Within DFT-PBEsol, the CuTe2I (110) surface [P21/c] (film 8.0 angstroms in thickness) is found to have a valence band maximum below the vacuum level of 5.13 eV. Mg6As2PBr3 [R32] was studied in DFT-PBEsol (remark: doubtful), where its mean electronic dielectric constant ε_∞ equals 6.492 and its static refractive index n(0) averaged over directions equals 2.548. BiSb3Se4Te2 [Pm] was studied in r2SCAN+D3(BJ), where its effective mass of electrons equals 0.13 m₀. A nanosheet of NiPSeS2 was studied in DFT-PBE (remark: not the ground state), where its net spin moment equals 0.38 Bohr magnetons per atom. half-Heusler MnCoSb was studied in DFT-PBEsol, where its electronic DOS in a window of about ±0.4 eV centered on the Fermi energy equals 0.639 states/eV per atom and its maximum site-projected spin moment equals 3.364 μ_B. Cs2PbSnI4Br2 [Pmmm] was studied in revPBE+D3(BJ) (remark: doubtful: the cell and its end members may not have kept one structure), where its enthalpy of mixing ΔH_mix from the P4/mmm end members Cs2PbSnBr6 and Cs2PbSnI6 equals 18.62 meV/atom. Within hybrid DFT (HSE06), a neutral Re vacancy in Cs2ReCl6 [Fm-3m] (36-atom supercell) (remark: doubtful) is found to have a calculated largest gap near E_F of 0.735 eV. Within PBE+D4, a nanosheet of AlBr3 [C2/m] (3 ML) is found to have a calculated minimum vertical band gap of 3.791 eV. Within WC, SnSiC2 [P63mc] is found to have a calculated largest gap near E_F of 1.520 eV and a calculated highest occupied to lowest unoccupied eigenvalue gap of 1.520 eV. AgGaSeTe [P3m1] was studied in DFT-PBEsol (remark: without LO-TO splitting), where its top zone-centre optical mode equals 172 cm^-1. the NaLiY2Se4 (010) surface [C2/m] (film 6.1 angstroms in thickness) was studied in HSE06@PBE, where its calculated E_gap equals 2.30 eV. Within MACE-MPA-0+D3(BJ) (machine-learned potential), Mg2Zn5CdO8 [Pm] is found to have a G_H of 36.40 GPa, a modulus of elasticity (Hill average) of 99.52 GPa, a largest normal-mode wavenumber at the simulation cell's Brillouin-zone center of 589.3 cm^-1, an enthalpy of mixing ΔH_mix from the Pm end members MgZn3O4 and MgCd3O4 of 11.30 meV/atom, an isotropic Poisson ratio (VRH) of 0.367 and a longitudinal wave velocity of the polycrystalline aggregate of 5.840 km/s. Within DFT (r2SCAN), Be10HfZr [P6/mmm] is found to have a lattice parameter along the a axis of 4.540 Å and a c-axis length of 6.898 Å. the MoP2 (010) surface [Cmc21] (film 22.5 angstroms in thickness) was studied in DFT-PBE, where its γ_surf equals 1.29 J/m2. SnSi2Ge3 [P3m1] was studied in DFT-PBE, where its lattice parameter along the a axis equals 4.102 Å and its c-axis length equals 10.08 Å. The (001) surface of rutile HfO2 [P42/mnm] (4.8 Å film) was studied in DFT-PBE, where its calculated minimum vertical band gap equals 2.529 eV. When bulk HfO2 (phase not stated) is measured, the smallest direct gap is 5.9 eV. the fcc Ni (001) surface (film 5.2 angstroms in thickness) was studied in DFT-PBEsol, where its average nearest-neighbor distance equals 2.414 Å, its slab thickness between the outermost nuclei equals 3.363 Å and its shortest interatomic distance equals 2.414 Å. Within DFT-PBEsol, chalcopyrite LiGaTe2 (remark: doubtful) is found to have an atomic volume of 29.5 Å³ per atom. A neutral Br interstitial in FeBr3 [R-3] (32-atom cell, Br-rich) was studied in rev-vdW-DF2, where its defect formation energy equals 0.92 eV. Within DFT-PBE, HfPtSi [Pnma] is found to have a lattice parameter along the a axis of 6.588 Å, a lattice parameter b of 3.908 Å and a c-axis length of 7.567 Å. Experimentally, it has a = 6.549, b = 3.883, c = 7.506 Å (powder XRD, on the paper's own axes). Within PBE+D3(BJ), a neutral Ga vacancy (next to 1 Ga and 3 S) in InGaSSe [P3m1] (32-atom supercell) is found to have a mean outward relaxation of the nearest neighbours around the defect of 0.048 Å and a greatest distance moved by any host atom of 0.657 Å. Within DFT (LDA), a sheet of TaMoSe4 [Pmmn] (1 layer) is found to have an electron work function of 5.65 eV. Within SevenNet-0 (machine-learned potential), a nanosheet of VCl3 is found to have a largest normal-mode wavenumber at the simulation cell's Brillouin-zone center of 298.0 cm^-1. Within DFT (r2SCAN), a neutral Si-on-Ta antisite defect in Ta2NbSi6 [C222] (36-atom supercell) is found to have an electronic DOS in a window of about ±0.4 eV centered on the Fermi energy of 0.294 states/eV per atom.